{"compound": "VMnZn", "space_group": "I4mm", "method": "DFT-r2SCAN", "remark": "without LO-TO splitting", "highest phonon wavenumber at q = 0 (without LO–TO splitting) [cm-1]": 321}
{"compound": "ZrSiO4", "space_group": "F-43m", "experiment": "ZrSiO4 (I41/amd): band gap 7.1 eV (estimate from synchrotron-excited luminescence spectra)", "method": "r2SCAN0", "calculated E_gap [eV]": 7.44}